Simulation summary

MACE-MPA-0 (machine-learned potential) predicts that a sheet of CoMoS2Se2 (+1.5% uniaxial strain in its plane, at right angles to a shortest lattice vector) has an energy difference ΔE with respect to the unstrained lattice of 2.073 meV/atom and a 2D uniaxial stress σ (positive in tension) of 1.416 N/m.
PBE+D3(BJ) predicts that AlB3As2P2 (Pmm2) has an E_f of 0.42 eV/atom.
MACE-MPA-0 (machine-learned potential) gives a free-standing 2D crystal of ordered SnTe0.5S0.5Se (in-plane ε_xx = ε_yy = +0.75%) an energy difference ΔE with respect to the unstrained lattice of 1.006 meV/atom and a mean in-plane stress (σ_xx + σ_yy)/2 (negative in compression) of 0.483 N/m.
SevenNet-0 (machine-learned potential) predicts that LaYAl2O6 (P-3m1) has a mean atomic volume of 12.9 A^3/atom.
As measured, PbSe (Fm-3m) has a shear modulus of 25.9 GPa (clausthalite), a Young's modulus of 65.2 GPa (300 K, ultrasonic pulse-echo), a C11 of 123.7 GPa (300 K), a C12 of 19 GPa (cubic) and a C44 of 15.9 GPa (rock salt, 298 K). PBEsol predicts that rock-salt lead monoselenide has a modulus of rigidity (Hill average) of 30.44 GPa, a modulus of elasticity (Hill average) of 76.87 GPa, an elastic constant C11 of 139.0 GPa, an elastic constant C12 of 11.41 GPa and an elastic constant C44 of 17.61 GPa.
In experiments on unstrained BiSI (Pnma), the optical gap is 1.56 eV (light polarised E parallel to c). LDA predicts that demicheleite-(I) (bismuth thioiodide) (+3% [010] uniaxial strain) has a calculated E_gap of 1.47 eV.
PBEsol gives CoPt3Si4 (Pm) ((001) in-plane biaxial strain of +1.5%) a mean atomic volume of 14.2 A^3/atom.
mBJ predicts that HfZrTiO6 (P3m1) has a hole effective mass (harmonic mean over directions) of 0.772 mₑ.
PBE+D3(BJ) predicts that 1T-stannic selenide (-2.25% [1-100] uniaxial strain) (remark: without LO-TO splitting) has a maximum zone-center phonon frequency (no LO-TO splitting) of 245 cm^-1.
Experimentally, LaRh3 (PuNi3 type, high-temperature form, R-3m) at ambient pressure has a = 5.326, c = 26.46 Å (X-ray diffraction). PBEsol gives LaRh3 (R-3m) (at p = 12 GPa) a lattice constant a of 5.165 angstrom, a unit-cell parameter c of 25.79 angstrom, a crystal density of 11.23 g/cc and an average nearest-neighbor distance ⟨d_NN⟩ of 2.681 angstrom.
PET-OMAD-S (machine-learned potential) predicts that Al2B2N3Sb (Amm2) (remark: without LO-TO splitting) has a maximum zone-center phonon frequency (no LO-TO splitting) of 1345 cm^-1.
PBEsol predicts that ordered AlSb0.75P0.25 (P-43m) has a bulk modulus B of 60 GPa.